Simulation summary

revTPSS gives TaSbO₅ (space group No. 107) (remark: doubtful) a hole mass (harmonic mean over directions) of 1.421 m_e.
DFT-PBEsol gives α-gallium oxide (space group No. 167) (+1.5% equibiaxial strain in (0001)) a hole mass (harmonic mean over directions) of 1.488 m_e, an energy relative to the unstrained cell of 5.461 meV/atom and a mean in-plane stress, positive in tension of 6.691 GPa.
DFT (LDA) predicts that simple cubic antimony (P = 1.5 GPa) has a density of states within about 0.2 eV of the Fermi level of 0.493 states/eV per atom and a mean Fermi velocity of 15.78 10⁵ m/s.
HSE06@PBE gives strontium nitride iodide (space group No. 166) a computed band gap of 2.8 eV.
DFT-PBE gives nickel arsenide (space group No. 216) a density of states within about 0.2 eV of the Fermi level of 0.826 states/eV per atom, a mean Fermi velocity of 6.371 10⁵ m/s and an energy relative to the Cmc21 structure of 326.5 meV/atom.
DFT (LDA) gives Ge₃SiO₈ (space group No. 71) (uniaxially strained by -3.6% along [100]) a hole mass (harmonic mean over directions) of 1.280 m_e, an energy relative to the unstrained cell of 19.32 meV/atom and a uniaxial stress, positive in tension of -19.69 GPa.
DFT-PBEsol predicts that TaMn₂ Laves phase (+0.8% equibiaxial strain in (0001)) has a lowest optical phonon at the zone centre (negative if imaginary) of 74.87 cm⁻¹.
RPBE gives Sb₂TaReO₈ (space group No. 82) a net moment of 0.1 μB/atom.
vdW-DF-cx predicts that Bi₂SeTe₂ (space group No. 166) has an energy of formation of -0.3 eV/atom. As measured, it has a formation enthalpy of -112 kJ/mol, or -0.232 eV/atom.
TPSS gives BaGeF6 (space group R-3m) (+1.6% biaxial strain in the (0001) plane) a volume of 15 Å³/atom. In the lab, unstrained BaGeF6 (R-3m) shows a volume of 13.63 Å³/atom (diffraction).
AM05 predicts that GaAlO₃ (space group No. 146) has a computed smallest direct gap of 3.651 eV. In the lab, GaAlO3 (alloy, R-3c) shows a band gap of 6.45 eV (film, XPS energy-loss onset).
DFT-r2SCAN gives AlBN₂ (space group No. 25) (remark: doubtful) a hole mass (harmonic mean over directions) of 1.102 m_e.
DFT-PBE gives Nb₄FeP (space group No. 124) an energy of formation of -0.4 eV/atom.
DFT-PBEsol predicts that BaSrHf₂O₆ (space group No. 139) has a computed band gap of 3.5 eV.
DFT-PBE gives PdAu (space group R-3m) (-1.5% biaxial strain in the (10-10) plane) a density of states within about 0.2 eV of the Fermi level of 0.645 states/eV per atom, a mean Fermi velocity of 5.085 10⁵ m/s, an energy relative to the unstrained cell of 4.781 meV/atom and a mean in-plane stress, positive in tension of -2.909 GPa.
DFT-r2SCAN gives Pb₃SnC₂ (space group No. 164) a density of states within about 0.4 eV of the Fermi level of 0.390 states/eV per atom.